DFT results

Compound & Space group & Case & Functional & Bulk modulus B$_0$ [GPa] & expt. \\
\hline
Cd2Mg2SeTe3 & Pmm2 & - & PET-OMat-S (machine-learned potential) & 37 & - \\
ordered Ti$_2$Al$_{0.5}$Ga$_{0.5}$C & P$\bar{3}$m1 & (2,2) superlattice & PET-OMAD-S (machine-learned potential) & 133 & - \\
ordered Mo$_{0.5}$W$_{0.5}$O$_3$ & P2$_1$/m & (2,2) superlattice & PET-MAD-S 1.6 (machine-learned potential) & 116 & - \\
Nb6GaSb & P-4m2 & 2 + 2 superlattice & PET-OMAD-S (machine-learned potential) & 157 & - \\
ordered AlAs$_{0.5}$P$_{0.5}$ & R3m & (1,1) superlattice & GFN1-xTB (tight binding) & 69 & - \\
ordered PbSnSTe$_{0.5}$Se$_{0.5}$ & Pm & (1,1) superlattice & PET-OMat-S (machine-learned potential) & 32 & - \\
ordered Mg$_{0.5}$Zn$_{0.5}$SnSe$_2$ & Pm & (1,1) superlattice & SevenNet-l3i5 (machine-learned potential) & 22 & - \\
NbReP$_2$ & Pmm2 & - & PET-OMAD-S (machine-learned potential) & 213 & - \\
TaNb3BiAsP2 & Pm & 2 + 2 superlattice & PET-OMAD-S (machine-learned potential) & 161 & - \\
ordered PbHf$_{0.5}$Ti$_{0.5}$N$_2$ & Pmc2$_1$ & (2,2) superlattice & PET-OMat-S (machine-learned potential) & 76 & - \\
Ta$_6$BSi$_2$ & P$\bar{6}$2m & - & PET-OMAD-S (machine-learned potential) & 205 & - \\
BaSrCa2N2Cl2 & R3m & 1 + 1 superlattice & PET-MAD-S 1.6+D3(BJ) (machine-learned potential) & 55 & - \\
HfMoCN & P3m1 & (1,1) superlattice & PBE & 247 & - \\
ordered Y$_2$Al$_{0.5}$In$_{0.5}$N$_3$ & Pmmm & (1,1) superlattice & SevenNet-l3i5 (machine-learned potential) & 159 & - \\
TaWCN & P3m1 & (1,1) superlattice & PET-OMat-S (machine-learned potential) & 235 & - \\
CoPt & P4/nmm & (2,2) superlattice & PET-OMat-S (machine-learned potential) & 208 & - \\
AuCuPd & P2/c & 2 + 2 superlattice & PET-OMat-S (machine-learned potential) & 146 & - \\
FeCoNi & Pmc2$_1$ & (2,2) superlattice & EAM (force field) & 153 & FeCoNi (alloy, Fm-3m): bulk modulus = 177 GPa (from single-crystal sound velocities) \\
ordered In$_{0.75}$Ga$_{0.25}$Te$_{0.25}$Se$_{0.25}$S$_{0.5}$ & P3m1 & (1,1) superlattice & PET-OMat-S+D3(BJ) (machine-learned potential) & 29 & - \\
Li2BiSbS4 & P4/mmm & 1 + 1 superlattice & MACE-MPA-0 (machine-learned potential) & 61 & - \\
ordered Hf$_{1.5}$Zr$_{1.5}$CN & R$\bar{3}$ & (2,2) superlattice & PET-OMat-S (machine-learned potential) & 186 & - \\
NaAgSe & P4/mmm & 2 + 2 superlattice & SevenNet-l3i5 (machine-learned potential) & 37 & - \\
MnFeCo$_4$Ni$_2$ & P3m1 & (1,1) superlattice & SevenNet-0 (machine-learned potential) & 208 & - \\
ordered MnCoSb$_{0.5}$As$_{0.5}$ & P$\bar{4}$m2 & (1,1) superlattice & PET-OMat-S (machine-learned potential) & 132 & - \\
YTaSiGe & Pmc2$_1$ & (1,1) superlattice & MACE-MPA-0 (machine-learned potential) & 136 & - \\
TiVMo & Imma & - & PET-OMAD-S (machine-learned potential) & 164 & - \\
Ga4PAsBi2 & Cm & - & PET-OMat-S (machine-learned potential) & 45 & - \\
FeRuCo$_2$Ni$_2$ & Pm & (1,1) superlattice & MACE-MPA-0 (machine-learned potential) & 188 & - \\
NbSF2 & P4/mmm & - & PET-MAD-S 1.6 (machine-learned potential) & 105 & - \\
CoNiSi$_2$Ge$_2$ & R$\bar{3}$m & (2,2) superlattice & MACE-MPA-0 (machine-learned potential) & 146 & - \\
Ge4S2TeSe & Pm & 1 + 1 superlattice & LDA & 39 & - \\
TaNbW4 & Cmmm & 1 + 1 superlattice & MACE-MPA-0 (machine-learned potential) & 320 & - \\